Calculations on perovskite IrSrO3(210) with r2SCAN yield an E_vac − EF of 4.6 eV. In the lab, IrSrO3 (orthorhombic perovskite, Pnma) shows a work function of 5.3 eV (film, XPS secondary electron cut-off).
Calculations on Mo5LaO8 in P21/c, no. 14 with r2SCAN yield a G of 97 GPa and an elastic modulus (E) of 251 GPa.